ZrGeO4 in R-3m, +2.4% shear strain between [1-100] and [0001] / GGA-PBEsol / me* 0.80 m0
orthorhombic Ca2GaPb in Amm2, keeping the Ca2GaSn lattice / GGA-PBEsol (remark: doubtful) / average DOS within approximately ±0.2 eV of the Fermi level 0.335 states/eV per atom
hexagonal potassium phosphide in P63/mmc / r2SCAN meta-GGA / melting temperature 601.2 K
tetragonal SrCu2O2 in I41/amd, under biaxial strain of +2% in the (001) plane / GGA-PBE / average volume per atom 16 A^3/atom
TaWSe4, freestanding sheet, uniaxial strain εxx = +4.8%, x ∥ shortest lattice vector / GGA-PBE / cell parameter a 3.566 angstrom / b lattice parameter 5.822 angstrom / mean distance to the closest neighbouring atom 2.569 angstrom / vertical height h between the lowest and highest atoms 3.351 angstrom / shortest Ta–X distance (X in the first shell) 2.603 angstrom / maximum first-shell bond length around tantalum 2.612 angstrom
TaRu in P4/mmm, +2% biaxial strain in the (001) plane, other dimensions held / GGA-PBEsol / average DOS within approximately ±0.2 eV of the Fermi level 1.072 states/eV per atom / ⟨vF⟩ 4.454 10⁵ m/s
Au2O3 in Fdd2 / vdW-DF-C09 / average volume per atom 13 A^3/atom; vs experiment: volume = 12.95 Å³/atom (diffraction)
SnGe in P3m1 / r2SCAN+SOC / average DOS within approximately ±0.2 eV of the Fermi level 0.087 states/eV per atom